Computed values

At the r²SCAN0 level, LaRu4Sb12 [Im-3] shows a bulk modulus K of 116 GPa. When LaRu4Sb12 (Im-3) is measured, the bulk modulus is 98 GPa. At the rVV10 level, LiI [Fm-3m] shows a formation energy from the elements of -1.24 eV/atom. As measured, it has a formation enthalpy of -64.8 kcal/mol (single crystal, 298 K). At the revTPSS level, rock salt NaBr [Fm-3m] shows an elastic tensor component C33 of 41.8 GPa, an elastic tensor component C44 of 9.7 GPa and an elastic tensor component C66 of 9.7 GPa. Measurements on it find a C44 of 10.15 GPa (NaCl type, single crystal, 298 K, adiabatic). According to HSEsol, spinel LiTi2O4 has a calculated minimum direct band gap of 0.37 eV. At the DFT (LDA) level, GdScS3 [Pnma] shows a spin contribution to the Gd magnetic moment of 6.86 μ_B. According to DFT (LDA), perovskite KMgF3 [Pm-3m] has an εs of 6.6. In experiments on KMgF3 (Pm-3m), the static permittivity is 5.39 (single crystal, infrared reflectivity at room temperature). According to r²SCAN+rVV10, NiWO4 [P2/c] has a lattice parameter along the a axis of 4.562 Å, a b-axis lattice constant of 5.642 Å, a c-axis lattice parameter of 4.889 Å and a β angle of 89.73 °. Experimentally, NiWO4 (P2/c) has a = 4.599, b = 5.664 Å (monoclinic wolframite, 300 K, powder XRD, on the paper's own axes). According to BLYP, fcc Ca [Fm-3m] has a P-wave velocity of 3.87 km/s, a shear wave velocity of 1.97 km/s and a Debye temperature of 186 K. When it is measured, the longitudinal speed of sound is 4180 m/s (fcc (A1), 348 K), the transverse speed of sound is 2210 m/s (α (Cu type, fcc)) and the Debye temperature is 230 K (fcc, low-temperature value). According to vdW-DF3-opt2, Heusler Co2MnGe has a spin contribution to the Co magnetic moment of 1.03 μ_B and a spin contribution to the Mn magnetic moment of 2.94 μ_B. In the lab, Co2MnGe (Fm-3m) shows an ordered moment of 0.75 μB (for Co, spin moment, neutron scattering) and an ordered moment of 3.61 μB (for Mn, spin moment, neutron scattering). At the evGW0 level, NbI5 [P-1] (geometry from r2SCAN plus rVV10 nonlocal correlation) shows a calculated band gap of 1.73 eV. When NbI5 (phase not stated) is measured, the band gap is 1.0 eV. According to B3LYP, chalcopyrite AgInTe2 has a lattice parameter along the a axis of 6.661 Å and a c-axis lattice parameter of 13.063 Å. As measured, it has a = 6.42, c = 12.59 Å (chalcopyrite, 298 K). At the optB88-vdW level, NaAsSe2 [Pbca] shows a lattice parameter along the a axis of 5.860 Å, a b-axis lattice constant of 24.225 Å and a c-axis lattice parameter of 11.870 Å. In the lab, it shows a = 5.83, b = 24.27, c = 11.82 Å (diffraction, on the paper's own axes).